First-principles data

Cu₇Zn (P2/m), biaxially strained by -0.8% in the (001) plane
functional: PBE
average volume per atom: 12.1 Å^3/atom

CdSe₂Zn (Pmc2₁)
functional: PBE
average volume per atom: 26.6 Å^3/atom

cassiterite (tin(IV) oxide)
functional: vdW-DF
average volume per atom: 13.4 Å^3/atom
experiment: volume = 11.92 Å³/atom (diffraction)

Li₃Mn₄NaO₈ (C2/m)
functional: PBE+U
average volume per atom: 9.9 Å^3/atom

S₆SnSr₂Zr (P3̄m1)
functional: SevenNet-0 (machine-learned potential)
average volume per atom: 25.4 Å^3/atom

ScInGaN3 (Imm2), +2.4% biaxial strain in the (001) plane
functional: PBEsol
average volume per atom: 13.8 Å^3/atom

Ge₂Sb₂Se₂Te₃ (Cm), biaxially strained by +1.2% in the (001) plane
functional: MACE-MPA-0 (machine-learned potential)
average volume per atom: 30.8 Å^3/atom

smithsonite (ZnCO3) (R-3c)
functional: CHGNet 0.3.0 (machine-learned potential)
average volume per atom: 9.8 Å^3/atom
experiment: volume = 9.39 Å³/atom (diffraction)